First-principles data

Formula, Symmetry, System, Theory, Remark, Result, lab value
triclinic Zr7As4O8, No. 2, -, PBEsol, -, cell volume per atom 16.4 Å³ per atom, -
hcp Ru, No. 194, -2.4% biaxial strain parallel to (10-10), PET-OMat-S (machine-learned potential), without LO-TO splitting, highest optical phonon frequency at Γ 285 1/cm, -
MgSn2Cd2S5, Imm2, -, LDA, -, cell volume per atom 20.5 Å³ per atom, -
tetragonal CuZn2GaS4, No. 121, -, PBE+D3(BJ), -, theoretical bandgap energy 1.35 eV, -
orthorhombic Nb3V2CN4, No. 38, +4.5% biaxial strain parallel to (010), PBEsol, -, cell volume per atom 10.6 Å³ per atom, -
trigonal ordered CdS0.5Se0.5, No. 156, -, LDA, without LO-TO splitting, highest optical phonon frequency at Γ 273 1/cm, -
AsTaO4, Cmmm, -, PBEsol, -, ΔEf -2.01 eV/atom, -
beta-NaS, P63/mmc, -, PBE+D3(BJ), -, ΔEf -0.98 eV/atom, "formation enthalpy = -398 kJ/mol for Na2S2 (powder, 298.15 K, experimental value quoted from the National Bureau of Standards tables)"
hexagonal KCaCO3F, No. 187, "(0001) in-plane biaxial strain of -3.6%, no out-of-plane cell relaxation", WC, -, theoretical lowest direct bandgap 4.743 eV, -
tetragonal ordered In0.2Ga0.8As, No. 119, -2% biaxial strain parallel to (110), PBEsol, -, out-of-plane strain normal to (110) 1.877 %, -
trigonal ordered Nb0.5Ta0.5Al5, No. 149, -, PBE, doubtful, N(E) within ~0.4 eV of EF 0.484 states/eV per atom, -
MgZnTe2, P-4m2, -, PBE, -, lattice constant a 4.475 Å; c-axis lattice parameter 6.390 Å; mass density 4.475 g cm⁻³; mean nearest-neighbour (NN) spacing 2.724 Å, -
tetragonal MgMnTe2, No. 115, -, PBE, -, Debye characteristic temperature from elastic data 174.2 K, -
cadmoselite (CdSe), -, -, PBE0, -, theoretical lowest direct bandgap 2.004 eV, band gap = 1.7 eV (hexagonal)
trigonal CoHgAsBr, No. 156, -, PBE, doubtful, N(E) within ~0.2 eV of EF 0.455 states/eV per atom, -
wurtzite InN, P63mc, "+1% biaxial strain in the (11-20) plane, other dimensions held", SevenNet-l3i5+D3(BJ) (machine-learned potential), without LO-TO splitting, highest optical phonon frequency at Γ 553 1/cm, "InN (F-43m): highest zone-centre phonon = 457 cm⁻¹ (film, Raman scattering)"
TaReS3Se, P3m1, -, PBE+D3(BJ), -, mass density 8.146 g cm⁻³; mean nearest-neighbour (NN) spacing 2.445 Å; lattice constant a 3.287 Å; c-axis lattice parameter 23.63 Å; avg. NN distance at the Ta site (6 neighbors) 2.488 Å, -
Mo4S3Se4Te, P3m1, -, rev-vdW-DF2, -, cell volume per atom 20.0 Å³ per atom, -
orthorhombic NaAgS, No. 62, at 8 GPa, r²SCAN, -, theoretical lowest direct bandgap 0.721 eV, -
Hg2O, Pn-3m, -, WC, -, cell volume per atom 22.7 Å³ per atom, -
K2Al2SO3, R-3m, -, PBE, doubtful, hole eff. mass (directional harmonic avg.) 1.428 mₑ, -
monoclinic ordered Hf0.25Zr0.25Ti0.5S2, No. 6, -1.2% biaxial strain parallel to (001), PBEsol, -, lattice constant a 6.319 Å; lattice parameter b 3.606 Å; c-axis lattice parameter 9.942 Å; mass density 4.786 g cm⁻³; mean nearest-neighbour (NN) spacing 2.457 Å; smallest first-neighbour distance of sulfur 2.389 Å, -
trigonal ordered Cd0.5Hg0.5Te, No. 156, -, PET-OMAD-S (machine-learned potential), without LO-TO splitting, highest optical phonon frequency at Γ 143 1/cm, -
trigonal Cu2AuCl3, No. 164, -, PET-MAD-S 1.6 (machine-learned potential), -, ΔEf -0.29 eV/atom, -
hexagonal ordered Pd2Ge0.5Si0.5, No. 187, at 2.5 GPa, PBEsol, -, N(E) within ~0.2 eV of EF 0.473 states/eV per atom, -
rhombohedral HfGe4SiN8, No. 160, -0.8% biaxial strain parallel to (10-10), r²SCAN, -, strain energy per atom 2.219 meV per atom; average in-plane stress (tensile positive) -3.817 GPa, -
trigonal HfSnSe4, No. 164, at 1.5 GPa, HSE06, -, theoretical bandgap energy 0.70 eV, -
tetragonal Ba2TiSnO6, No. 123, "(001) in-plane biaxial strain of +3%, no out-of-plane cell relaxation", r²SCAN, -, mean nearest-neighbour (NN) spacing 2.210 Å; smallest first-neighbour distance of oxygen 1.954 Å; longest center-to-vertex distance in the O coordination polyhedron 2.103 Å, -
TiMo, Cmmm, -, r²SCAN, -, N(E) within ~0.2 eV of EF 1.116 states/eV per atom; ⟨vF⟩ 4.616 10⁵ m/s, -
trigonal ordered Sc0.5Ga0.5N, No. 156, +3% biaxial strain parallel to (11-20), PET-OMAD-S (machine-learned potential), -, strain energy per atom 17.88 meV per atom; average in-plane stress (tensile positive) 7.456 GPa, -
rhombohedral MnSe, No. 166, -1% biaxial strain parallel to (0001), PBE, -, magnetic moment per atom 0.00 Bohr magnetons per atom, -
antiperovskite Cr3GaN, -, -, RPBE, -, N(E) within ~0.2 eV of EF 1.066 states/eV per atom, -